formula	symmetry	case	method	remark	result	measured
Ba2HfSTe2Se	Immm	-	MS-PBEl	-	mean atomic volume 33.1 A^3/atom	-
Sc3Y3C2	C2	-	PBEsol	-	E_form -0.24 eV atom⁻¹	-
Mn3Se4	Fd-3m	on the lattice of Ni3Se4	optPBE-vdW	-	magnetic moment per atom 1.22 Bohr magnetons per atom	-
ordered In4.5Ga0.5Pb	P4/mmm	-	PBEsol	-	density of states N(E) averaged over approximately E_F ± 0.4 eV 0.476 states/eV per atom	-
PbCo2Fe	Fm-3m	on the lattice of FeCo2Ga	r²SCAN	-	average nearest-neighbour interatomic distance 2.456 Å; mean distance d_avg of the 8 nearest atoms from the Pb site 2.456 Å	-
SiGeC2	P3m1	at 4 GPa	HSE06	-	electron effective mass 0.38 m_0	-
In4Ga3P6Sb	R3m	-	PET-OMat-S (machine-learned potential)	-	E_form -0.24 eV atom⁻¹	-
Cs3H2F	Cmcm	-	PBEsol+D3	-	E_form -1.05 eV atom⁻¹	-
Sn2Au2Ag2SrBaSe8	P2	+1% biaxial strain in the (001) plane	r²SCAN	-	mean atomic volume 28.7 A^3/atom	-
Ir3CuRh4Mn4Si4	P-43m	-	HSE06	doubtful: it includes the strain energy of another functional's geometry	E_form -0.70 eV atom⁻¹	-
CuRu2Nb	P4/mmm	-	PET-OMat-S (machine-learned potential)	without LO-TO splitting	highest phonon wavenumber at q = 0 (without LO–TO splitting) 216 cm^-1	-
In5P3As2	C2	-	PBEsol+D3(BJ)	doubtful: it includes the strain energy of another functional's geometry	E_form -0.13 eV atom⁻¹	-
AlRhMg2	P6_3/mmc	-	PBEsol+DMFT	-	long-time d-shell moment in the paramagnet (maximum over sites) 0.021 Bohr magnetons; largest instantaneous d-shell moment m_inst 1.000 Bohr magnetons; quasiparticle mass enhancement factor m*/m_b 1.022	-
Cu3BaO4	Cmmm	-1.5% uniaxial strain along [100]	r²SCAN	doubtful: the cells may be in different spin or electronic states, so their differences needn't come from the stated change	mean atomic volume 14.9 A^3/atom	unstrained Cu3BaO4 (Cmmm): volume = 14.80 Å³/atom (diffraction)
NiRuTi2As2	I-42d	-	MACE-MPA-0 (machine-learned potential)	-	mean atomic volume 16.2 A^3/atom	-
C3H5NSe2	P-1	-	LDA	doubtful	electron effective mass 2.97 m_0	-
NiCoFe14	I4/mmm	-	MEAM (force field)	-	mean atomic volume 11.7 A^3/atom	-
Al3In5P4Sb4	R3m	+0.8% biaxial strain in the (0001) plane	HSE06	-	computed bandgap energy 0.22 eV	-
L1₂-ordered AgPt3	-	+2.25% uniaxial strain along [111], other dimensions held	r²SCAN	doubtful	strain energy 7.627 meV/atom	-
PtRb4As2	R-3m	-	rSCAN	doubtful: it includes the strain energy of another functional's geometry	E_form -0.46 eV atom⁻¹	-
CdZn4Sc6Si	Cmmm	-	HSE06	-	E_form -0.44 eV atom⁻¹	-
Cu3V4LuO12	Im-3	-	r²SCAN	-	density of states N(E) averaged over approximately E_F ± 0.4 eV 0.340 states/eV per atom; spin polarisation of the electronic states near the Fermi level 98.65 %; G_Hill 112.8 GPa; E_VRH 292.9 GPa; stiffness matrix element C11 417.2 GPa; stiffness matrix element C12 154.7 GPa	-
PdCuSbSeS	Cmc21	-	PBEsol	-	mean atomic volume 19.6 A^3/atom	-
CoBaSeSO8	Cm	spins up-up-down	PBEsol	-	magnetic moment per atom 0.08 Bohr magnetons per atom	-
Mn2SnAl	P4/mmm	-	HSE06	-	computed bandgap energy 0.00 eV	-
NiAl3 (nickel trialuminide)	Pmmm	-0.8% biaxial strain in the (001) plane	vdW-DF	-	mean atomic volume 14.7 A^3/atom	-
ordered GaTe0.5S0.5	R3m	-3% uniaxial strain along [1-100], other dimensions held	HSE06+D3	-	electron effective mass 0.20 m_0	-
Al6Si5	R-3c	at 15 GPa	HSE06	-	computed smallest direct gap 1.437 eV; directionally averaged hole effective mass (harmonic mean) 0.362 m_0	-
Sr2CoPO6	Fm-3m	-	r²SCAN	-	magnetic moment per atom 0.40 Bohr magnetons per atom	-
GePbC	Ima2	at 9 GPa	WC	-	mean atomic volume 17.9 A^3/atom	-
α-Mg2V2O7	P21/c	-	PBEsol	without LO-TO splitting	highest phonon wavenumber at q = 0 (without LO–TO splitting) 986 cm^-1	-
Ag3Ir4W	I4/mmm	-	r2SCAN+rVV10	-	density of states N(E) averaged over approximately E_F ± 0.2 eV 0.898 states/eV per atom	-